First-principles data

Task: estimate the PBE result for tetragonal ordered Sc0.5Ga0.5N (P4/mmm) (in the unit cell of ScInN2).
Answer: elastic constant C44 121.3 GPa

Q: What does SevenNet-l3i5 (machine-learned potential) give for tetragonal Co3Ni3Pt2 (P4mm)?
A: The elastic constant C44 is 133.4 GPa, the Poisson's ratio (Hill average) is 0.329, the longitudinal speed of sound in a polycrystal is 5.335 km/s, the transverse speed of sound in a polycrystal is 2.693 km/s and the elastic Debye temperature is 391.6 K.

Q: What does PET-MAD-S 1.6 (machine-learned potential) give for Sn2GeSi (P3m1)?
A: The elastic constant C44 is 23.85 GPa, the Poisson's ratio (Hill average) is 0.277, the Vickers hardness (empirical estimate) is 4.327 GPa, the longitudinal speed of sound in a polycrystal is 4.318 km/s, the transverse speed of sound in a polycrystal is 2.397 km/s and the elastic Debye temperature is 261.3 K.

Task: estimate the SevenNet-l3i5 (machine-learned potential) result for Cd2Zn2S3Se (P3m1).
Answer: elastic constant C44 14.76 GPa, Poisson's ratio (Hill average) 0.360, longitudinal speed of sound in a polycrystal 4.148 km/s, transverse speed of sound in a polycrystal 1.939 km/s and elastic Debye temperature 225.3 K

Task: estimate the PET-OMat-S (machine-learned potential) result for tetragonal Al2RhRu (P4/mmm).
Answer: elastic constant C44 109.8 GPa, Poisson's ratio (Hill average) 0.265, longitudinal speed of sound in a polycrystal 6.498 km/s, transverse speed of sound in a polycrystal 3.674 km/s and elastic Debye temperature 510.6 K

Q: What does EAM (force field) give for hexagonal Co3Pd (P-6m2)?
A: The elastic constant C44 is 52.89 GPa, the Poisson's ratio (Hill average) is 0.355, the longitudinal speed of sound in a polycrystal is 5.132 km/s, the transverse speed of sound in a polycrystal is 2.431 km/s and the elastic Debye temperature is 353.6 K.

Task: estimate the r2SCAN+SOC result for rhombohedral AsGa4P2Sb (R3m).
Answer: elastic constant C44 40.99 GPa, Poisson's ratio (Hill average) 0.237, Vickers hardness (empirical estimate) 6.883 GPa, longitudinal speed of sound in a polycrystal 5.208 km/s, transverse speed of sound in a polycrystal 3.059 km/s and elastic Debye temperature 355.5 K

Q: What does PET-OMat-S (machine-learned potential) give for rhombohedral Li2NbO6V (R3)?
A: The elastic constant C44 is 28.48 GPa, the Poisson's ratio (Hill average) is 0.325, the longitudinal speed of sound in a polycrystal is 6.099 km/s, the transverse speed of sound in a polycrystal is 3.104 km/s and the elastic Debye temperature is 474.1 K.

Task: estimate the PET-OMat-S (machine-learned potential) result for hexagonal CoGe2Mn2Rh (P-6m2).
Answer: elastic constant C44 28.86 GPa

Q: What does PET-OMAD-S (machine-learned potential) give for wurtzite AlN (in the unit cell of GaN)?
A: The elastic constant C44 is 101.3 GPa, the Poisson's ratio (Hill average) is 0.183, the longitudinal speed of sound in a polycrystal is 9.858 km/s, the transverse speed of sound in a polycrystal is 6.137 km/s and the elastic Debye temperature is 895.2 K.
Measurements on unstrained AlN (P63mc) find a Poisson's ratio of 0.25 (ceramic, hot-pressed) and a transverse speed of sound of 6.4 km/s (from the single-crystal elastic constants). Measurements on unstrained AlN (hexagonal, P63mc) find a Debye temperature of 950 K (from elastic constants, from polycrystalline elastic constants). Measurements on unstrained AlN (wurtzite, P63mc) find a C44 of 125 GPa (298 K) and a longitudinal speed of sound of 10127 m/s.

Task: estimate the rVV10 result for trigonal Bi5PSe3Te3 (P3m1).
Answer: elastic constant C44 27.42 GPa and Poisson's ratio (Hill average) 0.262

Task: estimate the PBE result for cassiterite (O2Sn) (relaxed from Imma).
Answer: elastic constant C44 84.70 GPa and energy relative to the rutile structure -0.07 meV/atom
When it is measured, the C44 is 103.1 GPa (cassiterite (rutile structure), 298 K).

Task: estimate the PET-OMat-S (machine-learned potential) result for tetragonal PTa (I41md).
Answer: elastic constant C44 117.0 GPa, Poisson's ratio (Hill average) 0.263, longitudinal speed of sound in a polycrystal 5.732 km/s, transverse speed of sound in a polycrystal 3.249 km/s and elastic Debye temperature 427.4 K

Task: estimate the PET-OMAD-S (machine-learned potential) result for Sc4GaN5 (I4/mmm).
Answer: elastic constant C44 162.5 GPa, Poisson's ratio (Hill average) 0.186, longitudinal speed of sound in a polycrystal 9.046 km/s, transverse speed of sound in a polycrystal 5.616 km/s and elastic Debye temperature 832.5 K

Task: estimate the SevenNet-0 (machine-learned potential) result for Hf2CN (P4/mmm).
Answer: elastic constant C44 107.0 GPa, Poisson's ratio (Hill average) 0.283, longitudinal speed of sound in a polycrystal 5.712 km/s, transverse speed of sound in a polycrystal 3.143 km/s and elastic Debye temperature 454.2 K

Q: What does SevenNet-l3i5 (machine-learned potential) give for tetragonal OSTh (P4/nmm)?
A: The elastic constant C44 is 49.40 GPa, the Poisson's ratio (Hill average) is 0.308, the longitudinal speed of sound in a polycrystal is 4.829 km/s, the transverse speed of sound in a polycrystal is 2.542 km/s and the elastic Debye temperature is 323.2 K.

Q: What does PET-OMat-S (machine-learned potential) give for tetragonal AlHfZn2 (P4/mmm) (in the unit cell of HfZn2Ga)?
A: The elastic constant C44 is 68.36 GPa, the Poisson's ratio (Hill average) is 0.260, the longitudinal speed of sound in a polycrystal is 4.639 km/s, the transverse speed of sound in a polycrystal is 2.642 km/s and the elastic Debye temperature is 343.6 K.

Q: What does LDA give for cubic Pt (Fm-3m)?
A: The elastic constant C44 is 87.41 GPa, the Poisson's ratio (Hill average) is 0.390, the longitudinal speed of sound in a polycrystal is 4.309 km/s, the transverse speed of sound in a polycrystal is 1.827 km/s and the elastic Debye temperature is 250.9 K.
In the lab, it shows a C44 of 76.5 GPa (single crystal, 300 K), a Poisson's ratio of 0.39 (fcc, 293 K), a longitudinal speed of sound of 4075 m/s (fcc), a transverse speed of sound of 1.67 km/s (298 K) and a Debye temperature of 240 K (fcc).

Task: estimate the PET-OMat-S (machine-learned potential) result for Cu2Cr2PAs (P4mm).
Answer: elastic constant C44 42.90 GPa, Poisson's ratio (Hill average) 0.284, longitudinal speed of sound in a polycrystal 5.116 km/s, transverse speed of sound in a polycrystal 2.811 km/s and elastic Debye temperature 395.2 K

Q: What does PET-MAD-S 1.6 (machine-learned potential) give for rhombohedral As2CdK4 (R-3m) (in the unit cell of K4ZnAs2)?
A: The elastic constant C44 is 1.77 GPa, the Poisson's ratio (Hill average) is 0.375, the longitudinal speed of sound in a polycrystal is 3.161 km/s, the transverse speed of sound in a polycrystal is 1.412 km/s and the elastic Debye temperature is 143.4 K.

Q: What does MACE-MPA-0 (machine-learned potential) give for PbZnSe2 (R-3m)?
A: The elastic constant C44 is 22.56 GPa.

Q: What does MACE-MPA-0 (machine-learned potential) give for NaFeNb2O6 (P4/mmm)?
A: The elastic constant C44 is 50.31 GPa, the Poisson's ratio (Hill average) is 0.314, the longitudinal speed of sound in a polycrystal is 7.846 km/s, the transverse speed of sound in a polycrystal is 4.084 km/s and the elastic Debye temperature is 579.8 K.

Q: What does r²SCAN give for Au (Fm-3m)?
A: The elastic constant C44 is 26.99 GPa, the Poisson's ratio (Hill average) is 0.441, the longitudinal speed of sound in a polycrystal is 3.114 km/s, the transverse speed of sound in a polycrystal is 1.012 km/s and the elastic Debye temperature is 132.0 K.
In experiments on Au (Fm-3m), the C44 is 41.5 GPa (single crystal), the Poisson's ratio is 0.42 (fcc), the longitudinal speed of sound is 3240 m/s (293 K, hard drawn), the transverse speed of sound is 1.2 km/s (polycrystal, 295 K) and the Debye temperature is 165 K (fcc, 0 K, calorimetric).

Q: What does PET-OMat-S (machine-learned potential) give for hexagonal CoCu (P63/mmc)?
A: The elastic constant C44 is 53.63 GPa, the Poisson's ratio (Hill average) is 0.323, the longitudinal speed of sound in a polycrystal is 5.390 km/s, the transverse speed of sound in a polycrystal is 2.756 km/s and the elastic Debye temperature is 409.2 K.

Task: estimate the MACE-MPA-0 (machine-learned potential) result for tetragonal Co3MoRu3Ti (P-4m2).
Answer: elastic constant C44 126.2 GPa, Poisson's ratio (Hill average) 0.305, longitudinal speed of sound in a polycrystal 6.068 km/s, transverse speed of sound in a polycrystal 3.214 km/s and elastic Debye temperature 453.2 K

Task: estimate the PBEsol result for wurtzite InAs (P63mc) (remark: doubtful).
Answer: elastic constant C44 20.63 GPa, Poisson's ratio (Hill average) 0.310, Vickers hardness (empirical estimate) 3.643 GPa, longitudinal speed of sound in a polycrystal 3.966 km/s, transverse speed of sound in a polycrystal 2.079 km/s and elastic Debye temperature 227.4 K
Measurements on InAs (F-43m) find a Poisson's ratio of 0.3, a Knoop hardness of 390 kgf/mm², a longitudinal speed of sound of 4.35 km/s and a transverse speed of sound of 2.35 km/s. Measurements on InAs (zincblende, F-43m) find a Debye temperature of 251 K (0 K, from elastic constants).

Task: estimate the PBEsol result for B2 AlCo (Pm-3m).
Answer: elastic constant C44 152.9 GPa, Poisson's ratio (Hill average) 0.249, longitudinal speed of sound in a polycrystal 7.477 km/s, transverse speed of sound in a polycrystal 4.322 km/s and elastic Debye temperature 635.9 K
In the lab, it shows a Debye temperature of 630 K (calorimetric, adiabatic low-temperature calorimetry).

Q: What does PET-OMat-S (machine-learned potential) give for Fe2CoMn (R3m)?
A: The elastic constant C44 is 94.47 GPa, the Poisson's ratio (Hill average) is 0.154, the longitudinal speed of sound in a polycrystal is 5.439 km/s, the transverse speed of sound in a polycrystal is 3.479 km/s and the elastic Debye temperature is 522.2 K.

Q: What does PET-OMat-S (machine-learned potential) give for rhombohedral Co3Ir2Si10 (R-3m)?
A: The elastic constant C44 is 56.22 GPa.

Task: estimate the PBEsol result for trigonal HgSeTe5Zn5 (P3m1).
Answer: elastic constant C44 12.90 GPa

Q: What does SevenNet-0 (machine-learned potential) give for tetragonal BiPb (P4/mmm)?
A: The elastic constant C44 is 6.66 GPa, the Poisson's ratio (Hill average) is 0.445, the longitudinal speed of sound in a polycrystal is 2.202 km/s, the transverse speed of sound in a polycrystal is 0.696 km/s and the elastic Debye temperature is 74.33 K.

Q: What does PET-OMat-S (machine-learned potential) give for rhombohedral As3Ga2In5P4 (R3m)?
A: The elastic constant C44 is 26.93 GPa.